Computed values

r2SCAN meta-GGA run on Gd5Pd2Sb [I4/mcm] finished: volume = 26.4 Å³ per atom
r2SCAN meta-GGA run on tetrarooseveltite (bismuth(III) arsenate) finished: volume = 12.7 Å³ per atom [experimental value: volume = 12.58 Å³/atom (diffraction)]
r2SCAN+rVV10 run on Sc3In2Se6 [C2/m] finished: volume = 25.2 Å³ per atom
r2SCAN meta-GGA run on 1:2 ordered perovskite barium zinc tantalum oxide finished: volume = 13.7 Å³ per atom
r2SCAN meta-GGA run on Hf3 Ni5 [Cmcm] finished: volume = 14.3 Å³ per atom
r2SCAN+rVV10 run on Al1 Ca3 N3 [P21/c] finished: volume = 14.4 Å³ per atom
r2SCAN meta-GGA run on Ga4 Ta11 [P2/m] finished: volume = 17.1 Å³ per atom
HSE06 hybrid DFT run on Al1 B1 Ca1 O4 [Ccc2] finished: volume = 13.0 Å³ per atom [experimental value: volume = 12.89 Å³/atom (diffraction)]
r2SCAN+rVV10 run on Ca1 Cu2 O3 [Pmmn] finished: volume = 11.9 Å³ per atom
r2SCAN meta-GGA run on Cu2 Ga1 Lu1 [P63/mmc] finished: volume = 16.2 Å³ per atom
r2SCAN+rVV10 run on P4O6 [I-43m] finished: volume = 18.1 Å³ per atom [experimental value: P4O6 (P21/m): volume = 16.60 Å³/atom (diffraction)]
r2SCAN+rVV10 run on Fe1 Te2 V1 [P21/c] finished: volume = 23.8 Å³ per atom
r2SCAN meta-GGA run on ilmenite-type lithium metaarsenate [R-3] finished: volume = 9.5 Å³ per atom [experimental value: volume = 9.48 Å³/atom (diffraction)]
r2SCAN meta-GGA run on β-platinum(IV) oxide finished: volume = 10.7 Å³ per atom
r2SCAN meta-GGA run on Co1 Fe1 Pt2 [P4/mmm] finished: volume = 13.6 Å³ per atom
r2SCAN meta-GGA run on AgIn2AsTe2 [I-4m2] finished: volume = 32.1 Å³ per atom